According to AM05, AlHf₂N₆Zr₃ (space group C2, #5) has an average DOS within approximately ±0.4 eV of the Fermi level of 0.228 states/eV per atom.

According to DFT-PBE, Ta substituting for Hf in HfZr (space group P-6m2) (1 in 18) has an average DOS within approximately ±0.4 eV of the Fermi level of 0.991 states/eV per atom.

At the DFT (LDA) level, a vanadium substitutional on Ti in MoTe₄Ti (space group P6̄m2, #187) (25% V substitution) shows an average DOS within approximately ±0.4 eV of the Fermi level of 0.457 states/eV per atom, a spin polarization P close to the Fermi level of 14.64 %, a total spin moment per cell of 1.421 μB and a largest single-site spin moment (m_max) of 0.958 μB.

At the DFT-PBEsol level, Cl substituting for Se in a sheet of NbWS3Se (25% Cl) shows an average DOS within approximately ±0.4 eV of the Fermi level of 0.402 states/eV per atom.

According to r2SCAN+D3(BJ), Cl substituting for O (site 1 of 3) in BaSrTa2O6 (space group P4/mmm) (1 in 24) has an average DOS within approximately ±0.4 eV of the Fermi level of 0.251 states/eV per atom.

At the RPBE level, Si4Ge3C (space group P-43m) shows an average DOS within approximately ±0.4 eV of the Fermi level of 0.091 states/eV per atom.

According to DFT-PBE, a Ga substitutional on Al (next to 8 Al and 4 Cu) in Al₃Cu (space group C2/m, #12) (5.56% Ga substitution) has an average DOS within approximately ±0.4 eV of the Fermi level of 0.344 states/eV per atom.

At the DFT (r2SCAN) level, beta-MnO2 (space group P42/mnm) shows an average DOS within approximately ±0.4 eV of the Fermi level of 0.037 states/eV per atom and a largest single-site spin moment (m_max) of 2.397 μB. In experiments on it, the ordered moment is 2.34 μB (for Mn).

According to DFT (LDA), a W substitutional on vanadium in C₂TaV (space group R3̄m, #166) (25% W substitution) has an average DOS within approximately ±0.4 eV of the Fermi level of 0.403 states/eV per atom.

At the GFN1-xTB (tight binding) level, a Bi substitutional on Nb (site 1 of 2) in MoNb₂S₈W (space group Pmm2, #25) (25% Bi substitution) (remark: doubtful: it relaxed to a cell whose proportions differ from the given one's by over 8%) shows an average DOS within approximately ±0.4 eV of the Fermi level of 0.648 states/eV per atom.

At the DFT (r2SCAN) level, C₄GeSi₄Sn (space group Cm, #8) shows an average DOS within approximately ±0.4 eV of the Fermi level of 0.091 states/eV per atom.

At the r2SCAN+rVV10 level, a neutral H interstitial in MoTaS4 (space group P-6m2) (24-atom cell) shows an average DOS within approximately ±0.4 eV of the Fermi level of 0.234 states/eV per atom.

At the DFT-PBEsol level, a neutral Y vacancy in Al₂Ge₂Y (space group P3̄m1, #164) (supercell of 30 atoms) shows an average DOS within approximately ±0.4 eV of the Fermi level of 0.250 states/eV per atom.

At the DFT (r2SCAN) level, an Al substitutional on Ir in iridium(IV) oxide (space group Pa3̄, #205) (12.5% Al substitution) shows an average DOS within approximately ±0.4 eV of the Fermi level of 0.558 states/eV per atom.

At the PBE+D3 level, a neutral O vacancy in alpha-SnO (space group P4/nmm) (32-atom cell) shows an average DOS within approximately ±0.4 eV of the Fermi level of 0.047 states/eV per atom.

At the DFT-PBEsol level, AsGa₆N₅ (space group P3m1, #156) shows an average DOS within approximately ±0.4 eV of the Fermi level of 0.113 states/eV per atom.

At the DFT-PBEsol level, CoCuMnNi (space group P4mm, #99) shows an average DOS within approximately ±0.4 eV of the Fermi level of 1.016 states/eV per atom, a spin polarization P close to the Fermi level of 14.66 % and a largest single-site spin moment (m_max) of 2.449 μB.

At the DFT-PBEsol level, a Zn substitutional on Co (next to 8 Co and 4 Ir) in Co₃Ir (space group Cmmm, #65) (8.33% Zn substitution) shows an average DOS within approximately ±0.4 eV of the Fermi level of 1.279 states/eV per atom, a spin polarization P close to the Fermi level of -32.06 %, a total spin moment per cell of 17.74 μB and a largest single-site spin moment (m_max) of 1.758 μB.

At the SCAN level, a Mn substitutional on Mo (next to 1 Mo, 4 Si, 6 Ta and 4 Zr) in Mo₂Si₄Ta₃Zr₃ (space group Amm2, #38) (site fraction 1/4) shows an average DOS within approximately ±0.4 eV of the Fermi level of 0.561 states/eV per atom, a spin polarization P close to the Fermi level of -4.83 %, a total spin moment per cell of 3.317 μB and a largest single-site spin moment (m_max) of 3.498 μB.

At the DFT-PBE level, CGeSiSn (space group R3m, #160) shows an average DOS within approximately ±0.4 eV of the Fermi level of 0.056 states/eV per atom.

At the DFT (r2SCAN) level, C₃Nb₂V (space group Immm, #71) shows an average DOS within approximately ±0.4 eV of the Fermi level of 0.446 states/eV per atom.

At the DFT-PBE level, an I substitutional on Te (next to 3 W) in NbTe₄W (space group P6̄m2, #187) (site fraction 1/16) (remark: doubtful: the average over energy may be far from the value at the Fermi level itself, and can even change the other way) shows an average DOS within approximately ±0.4 eV of the Fermi level of 0.459 states/eV per atom.

According to LAK, a Re substitutional on W (site 1 of 2) in MoS₈VW₂ (space group Pmm2, #25) (site fraction 1/4) has an average DOS within approximately ±0.4 eV of the Fermi level of 0.242 states/eV per atom.

According to SCAN, SnPt2Se6 (space group P-3m1) has an average DOS within approximately ±0.4 eV of the Fermi level of 0.108 states/eV per atom.

At the DFT-PBEsol level, a neutral O interstitial in HfTi3N4 (space group C2/m) (32-atom cell) shows an average DOS within approximately ±0.4 eV of the Fermi level of 0.366 states/eV per atom.

At the DFT-PBEsol level, AuNi₂Sn (space group Fm3̄m, #225) shows an average DOS within approximately ±0.4 eV of the Fermi level of 0.515 states/eV per atom.

According to GFN1-xTB (tight binding), CGeSi₄ (space group P3m1, #156) has an average DOS within approximately ±0.4 eV of the Fermi level of 0.121 states/eV per atom.

According to PBE+D3(BJ), neutral Cu at an interstitial site in zirconium(IV) telluride (space group P3̄m1, #164) (supercell of 27 atoms) has an average DOS within approximately ±0.4 eV of the Fermi level of 0.366 states/eV per atom.

At the DFT-PBEsol level, PdSi₄TiZr₂ (space group Pm, #6) shows an average DOS within approximately ±0.4 eV of the Fermi level of 0.434 states/eV per atom.

According to SCAN, Ge₂Si₄Ta₂Ti (space group C2, #5) has an average DOS within approximately ±0.4 eV of the Fermi level of 0.272 states/eV per atom.

At the DFT-PBEsol level, a Ga substitutional on Ge in ordered WGe₀.₅Si₁.₅ (space group Cm, #8) (25% Ga substitution) shows an average DOS within approximately ±0.4 eV of the Fermi level of 0.209 states/eV per atom.

According to DFT-PBE, a Ge substitutional on Al (next to 6 Al, 4 Cu and 4 Ru) in Al₅Cu₃Ru₂ (space group C2/m, #12) (20% Ge substitution) has an average DOS within approximately ±0.4 eV of the Fermi level of 0.294 states/eV per atom.